Calculations on strontium gallate (space group Pnma, #62) with r²SCAN yield a bulk modulus of 174 GPa.
Calculations on La₈Mg₄Ga₂Ge₂O₂₃ (space group P1, #1) with r²SCAN+U yield a bulk modulus of 145 GPa.
Calculations on Cu₃Mg₂VO₆ (space group C2/m, #12) with r²SCAN+rVV10 yield a bulk modulus of 147 GPa.
With r²SCAN, we obtain for CsHf₄N₅ (space group R3̄m, #166) a bulk modulus of 166 GPa.
With r²SCAN, we obtain for SrAgAsS₃ (space group P2₁3, #198) a bulk modulus of 30 GPa.
With r²SCAN+rVV10, we obtain for monoclinic digallium trisulfide a bulk modulus of 42 GPa. In experiments on Ga2S3 (Cc), the bulk modulus is 49 GPa (powder, high-pressure X-ray diffraction data of Lai et al.).
With r²SCAN, we obtain for MgGaGeN₃ (space group Cm, #8) a bulk modulus of 170 GPa.
Calculations on MgBe₂N₂ (space group P3̄m1, #164) with r²SCAN yield a bulk modulus of 197 GPa.
Calculations on La4FeIr5 (space group C2/m) with PBEsol yield a bulk modulus of 126 GPa.
Calculations on PdTe₃ (space group P3̄m1, #164) with r²SCAN+rVV10 yield a bulk modulus of 52 GPa.
With r²SCAN+rVV10, we obtain for mercury thioindate (space group Fd3̄m, #227) a bulk modulus of 76 GPa.
Calculations on Co₃NiRh₄Ga₈ (space group Pm3̄m, #221) with r²SCAN yield a bulk modulus of 189 GPa.
Calculations on Y2ScSi2 (space group Immm) with r²SCAN yield a bulk modulus of 83 GPa.
Calculations on CuAl₂O₄H (space group R3̄m, #166) with r²SCAN+U yield a bulk modulus of 197 GPa.
With r²SCAN+rVV10, we obtain for AlNbCl8 (space group C2/c) a bulk modulus of 17 GPa.
With r²SCAN+rVV10, we obtain for Fr6AlSb3 (space group P21/m) a bulk modulus of 15 GPa.